Simulation summary

Crystal & Space group & System & Theory & Remark & Result & lab value \\
\hline
tetragonal Mn₃Ge & I4/mmm & - & r2SCAN & - & bulk modulus K 122 GPa & Mn3Ge (hexagonal kagome, antiferromagnetic, P63/mmc): bulk modulus 65.9 GPa (single crystal, 300 K, resonant ultrasound spectroscopy) \\
cubic Ca2Sn & Fm-3m & - & the RPA on formation and cohesion (on r2SCAN's orbitals) & - & E_coh (RPA) 2.84 eV atom⁻¹ & - \\
triclinic Si₂S₅ & P1̄ & - & r2SCAN+rVV10 & - & total magnetic moment per atom 0.00 μ_B/atom & - \\
LiNi5CoO8 & Immm & - & r2SCAN+U & - & formation energy -1.24 eV atom⁻¹ & - \\
tetragonal Ni₉Ge & P4/mmm & - & PBEsol & the magnetic order is undecided & largest atom-resolved magnetic moment 0.68 μ_B; magnetization 0.46 T; magnitude of the spin polarization at the Fermi level 70 %; FM stabilisation energy against the most favourable competing order 0.0 meV per magnetic atom & - \\
tetragonal Co₂SiPN₄ & I4̄ & - & r2SCAN & the magnetic order is undecided & largest atom-resolved magnetic moment 2.15 μ_B; magnetization 0.00 T & - \\
ZnAl2Se4 & P3m1 & - & r2SCAN & - & density 4.45 g cm⁻³; energy relative to competing phases 113 meV atom⁻¹; E_coh per atom 3.56 eV atom⁻¹ & ZnAl2Se4 (chalcopyrite type, I-4): density 4.37 g/cm³ \\
triclinic AuGaZrO₄ & P1 & - & r2SCAN & - & density 7.74 g cm⁻³; energy relative to competing phases 95 meV atom⁻¹; E_coh per atom 5.60 eV atom⁻¹ & - \\
orthorhombic ZrFeSn₂ & Pmmn & - & r2SCAN & - & formation energy -0.30 eV atom⁻¹ & - \\
tetragonal CuBe₂GaS₄ & I4̄ & - & the RPA on formation and cohesion (on r2SCAN's orbitals) & - & RPA formation energy -1.03 eV atom⁻¹; E_coh (RPA) 3.94 eV atom⁻¹ & - \\
monoclinic Cu₅InO₄ & P2/c & - & r2SCAN+rVV10 & - & density 6.59 g cm⁻³; energy relative to competing phases 77 meV atom⁻¹; E_coh per atom 4.27 eV atom⁻¹ & - \\
monoclinic Co₂O(PO₄) & C2/c & transition: Néel & r2SCAN+U fit to orders & - & mean-field Néel temperature T_N from energy mapping 645 K; paramagnetic Curie temperature θp by total-energy mapping of magnetic orders -456 K; magnon band width W_mag (fit to spin configurations) 104 meV; spin-wave velocity (total-energy mapping) 26.7 km/s & - \\
InGaV2O6 & R3 & - & r2SCAN+U & - & density 5.96 g cm⁻³; energy relative to competing phases 51 meV atom⁻¹ & - \\
α-trizinc bis(orthophosphate) & C2/c & - & r2SCAN & - & density 3.84 g cm⁻³; E_coh per atom 4.74 eV atom⁻¹ & density 3.83 g/cm³ (monoclinic) \\
monoclinic LaMnSiO₅ & C2/c & - & HSE06 & - & calculated minimum direct band gap 3.88 eV; calculated band gap with SOC 3.66 eV & - \\
AlSnAsO4 & P21/m & - & r2SCAN+rVV10 & - & calculated energy band gap 2.00 eV & - \\
orthorhombic Cu₄IrO₄ & Pmmm & - & r2SCAN & - & formation energy -0.64 eV atom⁻¹ & - \\
orthorhombic BaAl₂Ge & Amm2 & - & r2SCAN & - & density 4.41 g cm⁻³; energy relative to competing phases 48 meV atom⁻¹; E_coh per atom 3.68 eV atom⁻¹; electronic DOS g(EF) 0.28 per eV per atom & - \\
tetragonal Mg₂HfV & I4/mmm & - & r2SCAN & - & calculated energy band gap 0.00 eV & - \\
orthorhombic Li₂GeIrO₆ & Pnn2 & - & HSE06 & - & calculated minimum direct band gap 1.93 eV & - \\
rhombohedral CoGaGe & R3̄m & - & the learned potential PET-OMATPES, at its own relaxed structure and not DFT's & - & mean atomic volume of the MLFF-optimized structure 14.54 Å³/atom; formation energy ΔEf with structures relaxed and evaluated by a machine-learned interatomic potential -0.105 eV atom⁻¹; formation energy with respect to competing phases, with relaxations and energies from the same ML interatomic potential 50 meV atom⁻¹ & - \\
tetragonal Ti₃AuSb₅ & P4/mbm & - & r2SCAN+rVV10 & - & density 8.32 g cm⁻³; energy relative to competing phases 128 meV atom⁻¹; E_coh per atom 3.95 eV atom⁻¹; electronic DOS g(EF) 0.46 per eV per atom & - \\
rhombohedral LiV₅O₇F & R3m & - & r2SCAN+U & - & G-modulus 60 GPa; Young's modulus E 158 GPa & - \\
triclinic FeV₂O₅ & P1̄ & - & r2SCAN+U & - & density 4.05 g cm⁻³; energy relative to competing phases 46 meV atom⁻¹ & - \\